Compound  Symmetry  System  experiment  Functional  Computed band gap [eV]
WTaGe2Si2  Amm2  -  -  LDA  0.00
InSb-IV  Cmcm, no. 63  under uniaxial strain of +1.2% in the [001] direction  unstrained InSb (zinc blende, F-43m): band gap = 0.24 eV  HSE06  0.00
Cd2Be4S5Se  R3m, no. 160  -  -  PBE0  3.63
zinc-blende MgSe  F-43m  -  band gap = 4.05 eV (zinc blende, 300 K)  SOGGA  2.51